* Nb2Ti6Si7Ge (space group Pmmm), at 4 GPa: PET-MAD-S 1.6 (machine-learned potential) mean atomic volume 14.5 Å³ per atom
* MgZnO2 (space group R3m), at 2 GPa: rigid-ion Morse (force field) mean atomic volume 11.7 Å³ per atom
* zinc-blende gallium monophosphide: vdW-DF-cx mean atomic volume 20.8 Å³ per atom [experimental value: volume 20.24 Å³/atom (diffraction)]
* ScBiAl2O6 (space group R3), +1% biaxial strain parallel to (0001): r²SCAN mean atomic volume 10.5 Å³ per atom
* PbZrO2Se (space group P4/mmm), at 2.5 GPa: PBEsol mean atomic volume 18.2 Å³ per atom
* SiSn (space group R3m): PET-OMat-S (machine-learned potential) mean atomic volume 28.0 Å³ per atom
* hcp zirconium, -2.4% biaxial strain parallel to (0001): PET-MAD-S 1.6 (machine-learned potential) mean atomic volume 22.8 Å³ per atom [experimental value: unstrained Zr (P63/mmc): volume 23.28 Å³/atom (diffraction)]
* cuprous aluminum tetrabromide (space group Cmmm): PBE+D3(BJ) mean atomic volume 24.5 Å³ per atom [experimental value: CuAlBr4 (P-42c): volume 29.04 Å³/atom (293 K, diffraction)]
* ZrTiNiSi3 (space group Amm2): PBEsol mean atomic volume 14.8 Å³ per atom
* MgCd4ZnS6 (space group P3m1), -2.4% biaxial strain parallel to (10-10): PBEsol mean atomic volume 23.0 Å³ per atom
* rock-salt hafnium(III) nitride (space group Fm-3m): RPBE mean atomic volume 11.9 Å³ per atom [experimental value: volume 11.53 Å³/atom (diffraction)]
* Y2Zr2O5Se2 (space group I4/mmm), at 4 GPa: PBEsol mean atomic volume 16.6 Å³ per atom
* Ba2TiSnO6 (space group Fm-3m): rigid-ion Morse (force field) mean atomic volume 13.4 Å³ per atom
* Zn2SSe (space group P3m1), -3.6% biaxial strain parallel to (0001): PBEsol mean atomic volume 19.7 Å³ per atom
* KYHf2O6 (space group P4/mmm): PBE mean atomic volume 13.7 Å³ per atom
* Zn4Te3S (space group Cm), ordered P1 structure with 46% unlike-atom pairs: PW91 mean atomic volume 27.6 Å³ per atom
* L12 Pt3Ni: LDA (remark: not the ground state) mean atomic volume 13.6 Å³ per atom
* GaBNAs (space group P-6m2): PBE+D3(BJ) mean atomic volume 17.2 Å³ per atom
* wolframite-type scandium orthotantalate: PET-OMat-S (machine-learned potential) mean atomic volume 12.0 Å³ per atom
* K2CoI4 (space group P21/m), +1.6% biaxial strain in the (001) plane: PBEsol mean atomic volume 39.7 Å³ per atom
* α-Sn (space group Fd-3m), -0.5% biaxial strain in the (111) plane: LDA mean atomic volume 33.7 Å³ per atom [experimental value: unstrained Sn (Fd-3m): volume 34.19 Å³/atom (diffraction)]
* Cd3S2Se (space group P3m1), at 3 GPa: PBEsol mean atomic volume 24.8 Å³ per atom
* SiC (space group P63/mmc): PBE+D3(BJ) mean atomic volume 8.2 Å³ per atom [experimental value: SiC (R3m): volume 10.33 Å³/atom (diffraction)]
* Pr3InN (space group Pm-3m), -1.6% biaxial strain parallel to (001): PET-OMat-S (machine-learned potential) mean atomic volume 25.7 Å³ per atom [experimental value: unstrained Pr3InN (Pm-3m): volume 25.14 Å³/atom (diffraction)]
* KCo2In9 (space group P6/mmm), +1.5% biaxial strain parallel to (10-10): MACE-MPA-0 (machine-learned potential) mean atomic volume 25.0 Å³ per atom [experimental value: unstrained KCo2In9 (P6/mmm): volume 23.63 Å³/atom (293 K, diffraction)]
* B6Al2P7As (space group P3m1): r²SCAN mean atomic volume 13.8 Å³ per atom
* wurtzite cadmium(II) selenide: PBE+D3(BJ) mean atomic volume 28.4 Å³ per atom [experimental value: volume 28.05 Å³/atom (diffraction)]
* TaNiSi2 (space group P4/mmm): MACE-MPA-0 (machine-learned potential) mean atomic volume 13.4 Å³ per atom
* beta-tridymite SiO2 (space group P63/mmc): PET-OMat-S (machine-learned potential) mean atomic volume 17.3 Å³ per atom [experimental value: volume 15.23 Å³/atom (diffraction)]
* CoPt3Ge4 (space group Pm), +0.75% biaxial strain parallel to (001): PBE mean atomic volume 16.0 Å³ per atom
* Zr3VC4 (space group Pm-3m), +1% biaxial strain parallel to (110): LDA mean atomic volume 11.7 Å³ per atom
* PbSiF6 (space group R-3), +1% biaxial strain in the (10-10) plane: PBEsol (remark: doubtful: the cell may not be fully relaxed) mean atomic volume 13.5 Å³ per atom